[HSE06] alpha-magnesium hydride: formation energy from the elements = -0.22 eV atom⁻¹ [expt.: formation enthalpy = -75.3 kJ/mol (298.15 K)]
[r²SCAN+D3] lanthanum cobalt germanide LaCoGe3 in I4mm, No. 107: unit-cell parameter a = 4.319 Å, c = 9.796 Å [expt.: a = 4.351, c = 9.872 Å (tetragonal BaNiSn3 type, 300 K, powder X-ray diffraction)]
[PBEsol] Ba3GeS5 in Pnma, No. 62: volume per atom = 26.7 Å³/atom [expt.: volume = 27.49 Å³/atom (296 K, diffraction)]
[r²SCAN+rVV10] Mo2Zr Laves phase: unit-cell parameter a = 7.579 Å [expt.: a = 7.589 Å]
[PBE+D3] spessartine (Al2Mn3Si3O12) (remark: D3 may have made this false): volume per atom = 9.8 Å³/atom [expt.: volume = 9.81 Å³/atom (348 K, diffraction)]
[BLYP] Re2O7 in P212121 (remark: it relaxed far from the starting structure): volume per atom = 27.3 Å³/atom [expt.: volume = 14.38 Å³/atom (diffraction)]
[B3LYP] Ba6Al4B14O33 in P-1, No. 2, r2SCAN-optimized structure: theoretical electronic band gap = 6.61 eV
[PBE] Ti2Na2Sb2O in I4/mmm, No. 139 (remark: in its own antiferromagnetic order): magnetic moment = 0.00 μB per atom
[r²SCAN+rVV10] skutterudite cobalt triantimonide: bulk modulus B0 = 96 GPa [expt.: bulk modulus = 81 GPa (skutterudite)]
[PET-OMATPES (a learned potential that was trained on r²SCAN), at its own relaxed structure and not DFT's] FeB-type thorium monosilicide: formation energy from the elements = -0.73 eV atom⁻¹ [expt.: formation enthalpy = -0.6633 eV/atom (orthorhombic, 298 K)]
[PBE+D3] europium bismuth tungsten oxide EuBiW2O9 in Pnma, No. 62: volume per atom = 14.2 Å³/atom [expt.: volume = 13.99 Å³/atom (293 K, diffraction)]
[r²SCAN+D4] cubic cadmium fluoride: volume per atom = 12.9 Å³/atom [expt.: volume = 13.03 Å³/atom (diffraction)]